{"formula": "CS2", "sg": "Pbcn", "xc": "evGW@r2SCAN", "calculated smallest direct gap [eV]": 6.812}
{"formula": "Bi2Se2Te", "sg": "R3m", "case": "+2% biaxial strain in the (0001) plane", "xc": "HSE06+D3", "calculated smallest direct gap [eV]": 0.671, "energy relative to the unstrained cell [meV/atom]": 6.113, "mean in-plane stress, positive in tension [GPa]": 1.576, "lab value": "unstrained Bi2Se2Te (alloy, R-3m): band gap 0.25 eV (ARPES at 10-80 K)"}
{"formula": "Al6N5As", "sg": "R3", "case": "-1% biaxial strain in the (0001) plane", "xc": "HSE06", "calculated smallest direct gap [eV]": 3.367, "hole mass (harmonic mean over directions) [m_e]": 0.880, "energy relative to the unstrained cell [meV/atom]": 3.061, "mean in-plane stress, positive in tension [GPa]": -4.099}
{"formula": "Mg4SnSe5", "sg": "R-3m", "xc": "HSE06", "calculated smallest direct gap [eV]": 1.996, "hole mass (harmonic mean over directions) [m_e]": 0.622}